Simulation summary

* AlB2-type TiB2 in P6/mmm: DFT (PBE) volume per atom 9 Å³/atom [measured: volume = 8.59 Å³/atom (diffraction)]